DFT results

Task: estimate the HISS result for LaAlSeS in Pm (+1.6% biaxial strain in the (001) plane).
Answer: V/N 24 A^3/atom

Task: estimate the MACE-MPA-0 (machine-learned potential) result for tetragonal Cu3In in I4/mmm.
Answer: V/N 14 A^3/atom

When CaZn2As2 (P-3m1) is measured, the volume is 21.03 Å³/atom (diffraction).
Q: What does PBEsol give for trigonal CaZn2As2 in P-3m1?
A: The V/N is 20 A^3/atom.

Q: What does SevenNet-l3i5 (machine-learned potential) give for rhombohedral SnGe2C in R3m?
A: The V/N is 19 A^3/atom.